## Heusler-type Mn3Si
revPBE+D3 results
average volume per atom: 11 Å³/atom
experiment: volume = 11.71 Å³/atom (diffraction)